Calculated properties

| Compound | Space group | System | Theory | Remark | Result | experimental value |
|---|---|---|---|---|---|---|
| Pb5STe4 | I4/mmm | - | PET-MAD-S 1.6 (machine-learned potential) | - | elastic modulus C44 9.67 GPa; isotropic Poisson ratio (VRH) 0.282 | - |
| SiO2 | Imma | -0.8% biaxial strain in the (100) plane | Tersoff (force field) | - | E_strained − E_unstrained 0.921 meV per atom; mean in-plane stress σ∥ (positive = tensile) -0.935 GPa | - |
| Ta3Nb4VN8 | Cm | +2.4% biaxial strain in the (001) plane, other dimensions held | DFT (r2SCAN) | - | mean distance to the closest neighbouring atom 2.213 angstrom; shortest center-to-vertex distance in the Ta coordination polyhedron 2.204 angstrom; largest Ta–ligand distance in the first coordination shell 2.264 angstrom | - |
| TaV5N6 | P-6m2 | on the lattice of TaW5N6 | LAK | - | density of states N(E) averaged over approximately EF ± 0.4 eV 0.153 states/eV per atom | - |
| MgNb2O6 | P-421m | - | optB88-vdW | doubtful: it includes the strain energy of another functional's geometry | heat of formation -3.0 eV atom⁻¹ | MgNb2O6 (Pbcn): formation enthalpy -2576 kJ/mol (powder, DSC heat of reaction of MgO with Nb2O5) |
| InGa2AlAs4 | Pm | +2.4% uniaxial strain along [010] | HSE06@PBE | - | calculated band gap 1.1 eV | - |
| Sn3S4Se2 | P-3m1 | +1.5% biaxial strain in the (0001) plane, other dimensions held | PBE+D3(BJ) | - | mean distance to the closest neighbouring atom 2.637 angstrom; shortest center-to-vertex distance in the S coordination polyhedron 2.614 angstrom; largest S–ligand distance in the first coordination shell 2.618 angstrom | - |
| GeSiC | Imm2 | - | DFT (PBEsol) | - | lattice parameter a 3.368 angstrom; lattice constant b 3.420 angstrom; lattice parameter c 14.73 angstrom; mass per unit volume 4.414 g/cm^3; mean distance to the closest neighbouring atom 2.041 angstrom; shortest center-to-vertex distance in the C coordination polyhedron 1.965 angstrom | - |
| ordered Sc0.5In0.5N | Pmmn | - | RPBE | - | calculated band gap 1.5 eV | - |
| Cs3LuBr6 | Fm-3m | - | MS2 | doubtful: it includes the strain energy of another functional's geometry | heat of formation -2.0 eV atom⁻¹ | - |
| Ru2P | Fm-3m | - | DFT (PBEsol) | - | atomic volume 14 Å3/atom | Ru2P (Pnma): volume 13.09 Å³/atom (diffraction) |
| Pd3HgCd3Sn | Pm | - | SevenNet-l3i5 (machine-learned potential) | - | atomic volume 19 Å3/atom | - |
| ZrN | P63/mmc | - | DFT (PBEsol) | - | density of states N(E) averaged over approximately EF ± 0.2 eV 0.348 states/eV per atom; average Fermi velocity 5.640 10⁵ m/s | - |
| Ni3Pb2S2 | R-3m | +1.5% biaxial strain in the (0001) plane | SCAN | - | atomic volume 18 Å3/atom | unstrained Ni3Pb2S2 (R-3m): volume 17.51 Å³/atom (diffraction) |
| Ga6Se7 | P21/m | - | DFT (PBEsol) | - | mass per unit volume 5.862 g/cm^3; mean distance to the closest neighbouring atom 2.546 angstrom; lattice parameter a 8.789 angstrom; lattice constant b 3.827 angstrom; lattice parameter c 16.60 angstrom; ∠(a, c) of the conventional cell 99.79 ° | - |
| Pt3Hg | Pm-3m | +1.6% biaxial strain in the (111) plane | SCAN | - | calculated band gap 0.0 eV | - |
| LaScO3 | I4/mcm | - | MACE-MPA-0+D3(BJ) (machine-learned potential) | - | heat of formation -3.7 eV atom⁻¹ | - |
| Dy2EuGe4 | Cmcm | - | PBE+U | - | heat of formation -0.7 eV atom⁻¹ | - |
| Ti2PBr | P-6m2 | - | DFT (LDA) | - | density of states N(E) averaged over approximately EF ± 0.2 eV 0.632 states/eV per atom; average Fermi velocity 2.209 10⁵ m/s | - |
| Fe5Si3 | P63/mcm | +1% biaxial strain in the (0001) plane | DFT (PBE) | - | atomic volume 12 Å3/atom | unstrained Fe5Si3 (P63/mcm): volume 11.58 Å³/atom (diffraction) |
| AlIn2GaO6 | R3 | - | PET-MAD-S 1.6 (machine-learned potential) | - | elastic modulus C44 82.01 GPa | - |
| Ba2LaIrO6 | R-3 | +2.4% biaxial strain in the (0001) plane, other dimensions held | PET-OMat-S (machine-learned potential) | - | E_strained − E_unstrained 14.99 meV per atom; mean in-plane stress σ∥ (positive = tensile) 5.831 GPa | - |
| WZrSi2 | Pmc21 | - | DFT (PBEsol) | doubtful: it relaxed to a cell whose proportions differ from the given one's by over 8% | calculated band gap 0.0 eV | - |
| CsRb3Cl2Br2 | I4/mmm | - | DFT (LDA) | - | minimum optical phonon frequency ω_min at the Γ point (imaginary modes negative) 29.86 cm^-1 | - |
| TaNbSe5 | Pmm2 | - | HSE06@PBE | - | calculated band gap 1.4 eV | - |
| ordered In0.75Ga0.25 | Cmmm | at 2 GPa | DFT (PBEsol) | - | minimum optical phonon frequency ω_min at the Γ point (imaginary modes negative) 35.42 cm^-1 | - |
| Ba2TiSnO6 | P4/mmm | -0.5% biaxial strain in the (001) plane | DFT (PBEsol) | - | E_strained − E_unstrained 0.798 meV per atom; mean in-plane stress σ∥ (positive = tensile) -1.668 GPa | - |
| CdSeO3 | Pnma | +2.25% shear strain between [010] and [100] | MACE-MPA-0 (machine-learned potential) | - | E_strained − E_unstrained 0.336 meV per atom; stress in shear 0.337 GPa | - |
| rocksalt SrO | - | - | r²SCAN+D3(BJ) | - | calculated band gap 3.7 eV | band gap 5.8 eV |
| Ta2WSi6 | C222 | - | PET-OMat-S (machine-learned potential) | - | arithmetic mean of the Voigt and Reuss shear moduli 135.5 GPa; Hill-averaged Young's modulus 329.9 GPa | - |
| hcp Cu | - | +2% biaxial strain in the (0001) plane, other dimensions held | DFT (PBE) | without LO-TO splitting | highest phonon wavenumber at q = 0 (without LO–TO splitting) 236 cm^-1 | - |
| TiVO4 | P21/c | - | DFT (r2SCAN) | - | calculated band gap 0.0 eV | - |